Simulation summary

We ran DFT-r2SCAN on Y4Co4Ga (C2/m) and found that its mass density is 6.21 g/cm³, its energy relative to competing phases is 56 meV atom⁻¹, its cohesive energy per atom is 4.47 eV per atom and its DOS at EF is 0.60 per eV per atom.
We ran r2SCAN+rVV10 on the triclinic SnV4O12(0 1 0) surface (P-1) and found that its E_surf is 0.6 J/m².
We ran DFT-r2SCAN on the rhombohedral Zr2NiAl3(10-11) surface (R-3m) and found that its E_surf is 1.9 J/m².
When rhombohedral Li2Ta4O11 (R-3c) is calculated with r2SCANh, the electronic part of the relative permittivity (εel) is 4.44, the frequency of the softest optical mode at the Brillouin-zone center is 62 cm⁻¹ and the highest zone-centre phonon wavenumber with the longitudinal-optical (LO) correction is 931 cm⁻¹.
We ran scattering in proportion to the density of states in r2SCAN with spin-orbit coupling on hexagonal KSnSb (P63mc) (temperature: 600, doping: 19) and found that its Seebeck coefficient at 600 K and an electron concentration of 10¹⁹ cm⁻³ (scattering rate proportional to the DOS) is -275 μV K⁻¹ and its thermopower at 600 K for 10¹⁹ cm⁻³ hole doping with a scattering rate proportional to the density of states is 212 μV K⁻¹.
We ran DFT-r2SCAN on CdO (Fm-3m) (remark: without scattering by electrons) and found that its lattice thermal conductivity κa at 300 K from r2SCAN BTE calculations is 11.67 W/m·K, its κL along b at 300 K (r2SCAN, phonon BTE) is 11.67 W/m·K, its r2SCAN BTE lattice thermal conductivity along c at 300 K is 11.67 W/m·K, its κL (avg., isotopically pure, 300 K, r2SCAN-BTE) is 11.87 W/m·K and its κL along the highest-κ direction at 300 K (r2SCAN, BTE) is 11.67 W/m·K.
We ran DFT-r2SCAN on the cubic Nb6RhPd(2 1 0) surface (Pm-3) and found that its work function Φ is 4.1 eV.
We ran DFT-r2SCAN on LiCu6 (R-3) and found that its formation energy from the elements is 0.0 eV per atom.
We ran DFT-r2SCAN on hexagonal Zr5CuPb3 (P63/mcm) and found that its calculated electronic band gap is 0.0 eV.
We ran HSEsol on monoclinic Mg2Hg2TeSe3 (C2) and found that its calculated smallest direct band-gap energy Eg,dir is 1.50 eV, its bandgap calculated with spin–orbit coupling (SOC) is 1.36 eV, its mass density is 5.93 g/cm³ and its energy relative to competing phases is 73 meV atom⁻¹.
When Ti4AgC3 (P63/mmc) is calculated with DFT-r2SCAN, the cell volume per atom is 12 Å³ per atom.
When high-temperature barium metasilicate is calculated with DD-RSH-CAM with spin-orbit coupling, the calculated lowest direct band-to-band transition energy minus band gap in DD-RSH-CAM is 0.13 eV.
When the triclinic Cu6Zn2Ge(1 -1 1) surface (P-1) is calculated with DFT-r2SCAN, the E_surf is 1.1 J/m².
We ran DFT-r2SCAN on tetragonal Hg2GeSe4 (I-42m) and found that its lattice thermal conductivity κa at 300 K from r2SCAN BTE calculations is 0.71 W/m·K, its κL along b at 300 K (r2SCAN, phonon BTE) is 0.71 W/m·K, its r2SCAN BTE lattice thermal conductivity along c at 300 K is 0.78 W/m·K, its mean free path above which phonons carry half of the heat at 300 K (Boltzmann transport, r²SCAN) is 44.2 nm, its κL (avg., isotopically pure, 300 K, r2SCAN-BTE) is 0.74 W/m·K and its Γ_4ph/Γ_total of heat-carrying phonons at 300 K (r2SCAN, BTE) is 27.2 %.
When alpha′-gallium(III) sulfide (Cc) is calculated with DFT-HSE06, the calculated smallest direct band-gap energy Eg,dir is 2.95 eV. Experiment gives it a band gap of 3.05 eV (monoclinic, single crystal, 300 K, thermoreflectance).
When the monoclinic In3Se2S2(1 0 -1) surface (C2/m) is calculated with r2SCAN+rVV10, the E_surf is 0.4 J/m².